DFT results

compound, space group, case, method, remark, result, expt.
potassium aluminum ruthenium oxide (KAlRu2O6), Imm2, ε_biax = +0.5% in the (001) plane, PBEsol, -, strain-induced change in total energy 0.416 meV/atom; average in-plane stress (tensile positive) 1.439 GPa, -
Ca2H2ClBr, P4mm, ε_biax = -3% in the (001) plane, PBE+D3(BJ), -, wavenumber of the lowest-lying optical phonon at the Brillouin zone centre (negative if imaginary) 101.4 cm⁻¹; average high-frequency dielectric constant 3.902, -
B2 TiPt, Pm-3m, pressurized to 9 GPa, PBE, -, mean atomic volume 15 Å³/atom, TiPt (Pm-3m) at ambient pressure: volume 16.26 Å³/atom (diffraction)
magnesium cadmium zinc oxide (Mg2CdZn3O6), Cm, "uniaxially strained by -2.25% along [001], zero transverse strain", vdW-DF-cx, -, hole conductivity effective mass (directional harmonic mean) 0.757 m_e; strain-induced change in total energy 3.490 meV/atom; uniaxial stress σ (positive in tension) -3.880 GPa, -
Cs2LiGaH4F2, C2/m, uniaxial [001] strain of +2%, LDA, doubtful, hole conductivity effective mass (directional harmonic mean) 0.789 m_e, -
Ti5SiN8, I-4, -, PBE, -, hole conductivity effective mass (directional harmonic mean) 1.595 m_e, -
ZnTa2O6, P42/mnm, -, PBE, -, calculated band gap 2.9 eV, ZnTa2O6 (Pbcn): band gap 4.36 eV
Hf3Ni4 intermetallic, R-3, -, PET-OMat-S (machine-learned potential), -, B0 157 GPa, -